Simulation summary

formula & symmetry & case & theory & remark & result & experimental value \\
\hline
Co$_{12}$Ir$_{23}$Zn$_{13}$ & P3m1 & - & r²SCAN & the magnetic order is undecided & largest atomic magnetic moment 2.18 μB; μ$_{0M}$ 0.00 T; absolute DOS spin polarization at E$_F$ 0.00 %; lowest energy among non-FM spin configurations, referenced to FM -2 meV per magnetic atom & - \\
Rb$_2$KMg$_2$F$_7$ & I4/mmm & - & r²SCAN+rVV10 & - & net spin moment 0.00 μB/atom & - \\
Li$_2$CdTiTe$_4$ & I$\bar{4}$2m & start: r²SCAN & G₀W₀@r²SCAN & - & smallest direct quasiparticle gap from G0W0 on top of r2SCAN 2.33 eV; E$_g$,dir − E$_g$ (G0W0 on r2SCAN) 0.55 eV & - \\
GeNb$_2$Te$_2$Se$_2$ (100) surface & P2$_1$/c & - & r²SCAN+rVV10 & - & VBM depth below vacuum 4.64 eV & - \\
AgAlP$_2$S$_6$ & C2 & - & r²SCAN+rVV10 & - & calculated density 3.18 g cm⁻³; energy relative to the most stable decomposition products -14 meV/atom; E$_{coh}$ per atom 3.78 eV per atom & - \\
Ti$_9$Ta$_{11}$Sn$_2$Ge$_6$C$_{16}$ & R$\bar{3}$m & - & PBEsol & - & E$_{form}$ -0.71 eV per atom & - \\
Ir$_2$GeSi & P2$_1$ & - & r²SCAN & - & calculated density 14.50 g cm⁻³; E$_{coh}$ per atom 6.05 eV per atom; electronic density of states at the Fermi level N(E$_F$) 0.088 per eV per atom & - \\
Nd$_3$AsSe$_3$ & R3c & - & r²SCAN+rVV10 & - & calculated density 7.00 g cm⁻³; energy relative to the most stable decomposition products 5 meV/atom & - \\
Ag2S & Pn-3m & - & r²SCAN+rVV10 & - & volume 25.7 A^3/atom & Ag2S (P21/c): volume = 18.90 Å³/atom (diffraction) \\
Mo2OsAs7 & I4/mmm & - & r²SCAN+rVV10 & - & elastic shear modulus 111 GPa; Young's modulus E 271 GPa & - \\
Rb2NaCeF6 & Fm-3m & - & r²SCAN+U & - & elastic shear modulus 16 GPa; Young's modulus E 43 GPa & - \\
Sr$_2$La$_2$O$_5$ & R$\bar{3}$m & - & r²SCAN & - & calculated density 5.78 g cm⁻³; energy relative to the most stable decomposition products 28 meV/atom; E$_{coh}$ per atom 6.18 eV per atom & - \\
NiSiF6 & R-3 & (0001) surface & r²SCAN+U+rVV10 & - & surface energy σ 0.92 J m⁻² & - \\
La$_{11}$AgNb$_4$O$_{28}$ & Pm & - & HSE06 & - & E$_{form}$ -3.17 eV per atom & - \\
AsPS$_3$ & P2$_1$/c & - & HSE06+D3 & - & theoretical bandgap 2.82 eV & - \\
Zn2In2Se5 & P3m1 & - & r²SCAN+U+rVV10 & - & bulk modulus K 52 GPa & - \\
KBaSb & F$\bar{4}$3m & - & HSE06 & - & theoretical bandgap 1.81 eV & - \\
SrNb$_4$C$_4$ & I4/m & - & r²SCAN & - & calculated density 6.49 g cm⁻³; E$_{coh}$ per atom 6.87 eV per atom; electronic density of states at the Fermi level N(E$_F$) 0.49 per eV per atom & - \\
V3Ni9Cu3Ga & P21/m & (001) surface, no spin & r²SCAN & - & work function 5.01 eV & - \\
copper(I) orthovanadate & I$\bar{4}$2m & - & HSE06+D3 & - & theoretical bandgap 1.83 eV & optical gap = 1.17 eV (roughly, at an unstated temperature, by diffuse reflectance, on a powder) \\
K$_2$VTe$_3$O$_{12}$ & R$\bar{3}$m & - & HSE06 & - & theoretical bandgap 2.46 eV & - \\
ScHf3C4 & C2/m & - & r²SCAN & - & volume 12.5 A^3/atom & - \\
Ta$_3$W$_4$C$_3$ & P4/nmm & - & r²SCAN & - & E$_{form}$ -0.41 eV per atom & - \\
ordered inverse spinel dimagnesium titanate & - & neutral oxygen-site vacancy & r²SCAN & - & vacancy-induced change in total magnetic moment 0.00 μB & - \\